Computed values

CuAu-ordered AlCuS<sub>2</sub> by DFT (PBEsol) => volume 18.2 Å³ per atom [expt.: AlCuS2 (I-42d): volume 18.38 Å³/atom (diffraction)]
In<sub>2</sub>NaBr<sub>3</sub> (C2/m, monoclinic), C2 chemical order, 50% hetero-pairs by DFT (LDA) (remark: doubtful: it includes the strain energy of another functional's geometry) => energy relative to the Immm order 0.152 meV/atom
ZrS<sub>2</sub> (P6<sub>3</sub>mc, hexagonal), (0001) in-plane biaxial strain of -1% by rev-vdW-DF2 => hole mass (harmonic mean over directions) 0.732 m_e, energy relative to the unstrained cell 2.430 meV/atom, mean in-plane stress, positive in tension -1.613 GPa
Ti<sub>4</sub>Cr<sub>3</sub> (I4/mmm, tetragonal) by PET-OMat-S (machine-learned potential) (remark: without LO-TO splitting) => top optical phonon 310 cm⁻¹
Pb<sub>2</sub>Ga<sub>4</sub>Ca<sub>3</sub> (C2/m, monoclinic) by DFT (PBEsol) => calculated band gap 0.00 eV
GaCa (Pnma, orthorhombic) by DFT (PBEsol) => bulk modulus 41 GPa
CoPd<sub>2</sub>Ni (I4/mmm, tetragonal) by DFT (PBEsol) => orbital moment of the most magnetic element 0.108 μB, shear modulus (Hill average) 94.80 GPa, Young's modulus (Hill average) 247.5 GPa, elastic constant C11 294.3 GPa, elastic constant C12 164.4 GPa, elastic constant C13 176.9 GPa
monoclinic Cu2GeS3 (Cc), -2% biaxial strain in the (100) plane by SevenNet-0 (machine-learned potential) => volume 18.4 Å³ per atom
Zr<sub>2</sub>GeSb<sub>3</sub> (P-4m2, tetragonal) by PET-MAD-S 1.6 (machine-learned potential) => volume 22.8 Å³ per atom
Cs<sub>2</sub>SiH<sub>6</sub> (Fm-3m, cubic), under uniaxial strain of +2% in the [001] direction, other dimensions fixed by MS2 => calculated smallest direct gap 3.292 eV
SnGa<sub>3</sub>Zn<sub>4</sub>Sr<sub>2</sub> (P-4m2, tetragonal) by optPBE-vdW => density of states within about 0.2 eV of the Fermi level 0.359 states/eV per atom
C7H6N4S (P-1), at 1 GPa by r²SCAN+D3(BJ) (remark: without LO-TO splitting) => top optical phonon 3154 cm⁻¹
HfPbS<sub>3</sub> (Pnma, orthorhombic) by LMBJ => calculated smallest direct gap 1.792 eV
SiGeO<sub>4</sub> (I-4, tetragonal), applied [100]–[001] shear of +1.8% by LMBJ (remark: doubtful) => hole mass (harmonic mean over directions) 7.112 m_e
VTiMo<sub>2</sub>O<sub>8</sub> (Cmmm, orthorhombic) by DFT (r2SCAN) (remark: not the ground state) => energy of formation -2.52 eV per atom
WNbS<sub>5</sub> (P2<sub>1</sub>/m, monoclinic) by DFT (LDA) (remark: doubtful: it includes the strain energy of another functional's geometry) => energy of formation -1.11 eV per atom